DFT results

1. K3Sc(PO4)2 (space group P-3): r²SCAN computed least direct gap 5.02 eV
2. CsYCdSe3 (space group Cmcm, orthorhombic): HSE06 computed least direct gap 3.14 eV, computed band gap with spin-orbit coupling 3.02 eV, computed least direct gap with spin-orbit coupling 3.02 eV [observed: optical gap 2.54 eV (for light along the 11.1 Å axis, at an unstated temperature, by optical absorption, on a single crystal)]
3. Cs2BaPu2O7 (space group I4/mmm, tetragonal): HSE06 computed least direct gap 2.92 eV
4. RbLuZnS3 (space group Cmcm, orthorhombic): HSE06 computed least direct gap 3.79 eV, computed band gap with spin-orbit coupling 3.67 eV
5. Ca3Ta2O8 (space group C2/c, monoclinic): HSE06 computed least direct gap 5.90 eV, computed band gap with spin-orbit coupling 5.84 eV, computed least direct gap with spin-orbit coupling 5.87 eV
6. AuNpO2(TeO3)2 (space group C2/m, monoclinic): HSE06 computed least direct gap 1.55 eV, computed band gap with spin-orbit coupling 1.08 eV, computed least direct gap with spin-orbit coupling 1.08 eV
7. PuHCl (space group R-3m, rhombohedral): HSE06 computed least direct gap 1.56 eV
8. Sn15Os3O14 (space group Cm): HSE06 computed least direct gap 2.57 eV, computed band gap with spin-orbit coupling 2.45 eV, computed least direct gap with spin-orbit coupling 2.56 eV
9. Cs3MoSe3 (space group C2/m, monoclinic): HSE06 computed least direct gap 1.76 eV, computed band gap with spin-orbit coupling 1.64 eV
10. Rb2SmTmS4 (space group P2/m, monoclinic): HSE06 (remark: 4f levels left out) computed least direct gap 3.15 eV
11. BaGeS2 (space group Pmc21, orthorhombic): HSE06 computed least direct gap 1.65 eV, computed band gap with spin-orbit coupling 1.54 eV
12. LiCeOS (space group P4/nmm, tetragonal): HSE06 computed least direct gap 2.90 eV
13. ordered CsIn0.5Al0.5Se2 (space group C2, monoclinic): HSE06 computed least direct gap 3.33 eV, computed band gap with spin-orbit coupling 3.29 eV
14. Cu2CdSiSe4 (space group Pmn21, orthorhombic): HSE06 computed least direct gap 1.57 eV, computed band gap with spin-orbit coupling 1.55 eV
15. Ca3NiMnO6 (space group R-3c, rhombohedral): HSE06 computed least direct gap 4.22 eV
16. LiCa2PuO6 (space group P21/c, monoclinic): HSE06 computed least direct gap 3.33 eV
17. Rb4OSe (space group Fddd, orthorhombic): HSE06 computed least direct gap 2.40 eV, computed band gap with spin-orbit coupling 2.40 eV
18. SrRhAsO6 (space group P312, trigonal): r²SCAN computed least direct gap 0.26 eV
19. Na2Nb4O7(SeO3)4 (space group P-1, triclinic): HSE06 computed least direct gap 4.00 eV, computed band gap with spin-orbit coupling 3.84 eV
20. Na3Li2SbO5 (space group C2/m): r²SCAN computed least direct gap 3.26 eV, computed band gap with spin-orbit coupling 2.96 eV
21. CsSn2VBr8 (space group P-1): HSE06 computed least direct gap 2.02 eV, computed band gap with spin-orbit coupling 1.84 eV
22. BaGeWO6 (space group P-31c, trigonal): HSE06 computed least direct gap 3.84 eV, computed band gap with spin-orbit coupling 3.81 eV, computed least direct gap with spin-orbit coupling 3.81 eV
23. Sr3Sc2O6 (space group I4/mmm, tetragonal): HSE06 computed least direct gap 4.04 eV, computed band gap with spin-orbit coupling 4.04 eV
24. Ba2PtUS6 (space group I4/m): HSE06 computed least direct gap 1.91 eV, computed band gap with spin-orbit coupling 1.56 eV, computed least direct gap with spin-orbit coupling 1.70 eV